Crystal	Symmetry	System	Functional	Remark	Result	lab value
orthorhombic Br$_3$CsSr	Pnma	-	GGA-PBEsol	-	calculated E$_{gap}$ 4.30 eV	-
rhombohedral F$_6$RhTl	R$\bar{3}$	-	WC	-	mean atomic volume 13.8 Å³/atom	-
rhombohedral FeLaO$_3$	R$\bar{3}$c	(0001) plane strained biaxially by -2.4%	GGA-PBEsol	doubtful	elastic strain energy 11.05 meV per atom; direction-averaged in-plane stress σ$_{ip}$ (positive for tension) -6.815 GPa	-
trigonal ordered NaLaS$_{0.5}$Se$_{1.5}$	P3m1	-	vdW-DF-cx	-	hole eff. mass (directional harmonic avg.) 0.787 mₑ	-
monoclinic Hf$_2$Ir$_6$Pt$_3$Zr	C2/m	-	r²SCAN	-	mean atomic volume 15.6 Å³/atom	-
Li3UO4	I4/mmm	+1% uniaxial strain along [100]	GGA-PBEsol	without LO-TO splitting	highest phonon wavenumber at q = 0 (without LO–TO splitting) 601 cm-1	-
γ-GeMg$_2$O$_4$	-	-3% [001] uniaxial strain	HSE06	without LO-TO splitting	highest phonon wavenumber at q = 0 (without LO–TO splitting) 794 cm-1	unstrained GeMg2O4 (Fd-3m): highest zone-centre phonon 777 cm⁻¹ (powder, Raman)
stannite-type CdCu$_2$Se$_4$Sn	-	(100) plane strained biaxially by -2.4%	TPSSh	-	calculated smallest valence-to-conduction band gap at the same k-point 0.311 eV	unstrained CdCu2Se4Sn (I-42m): band gap 0.96 eV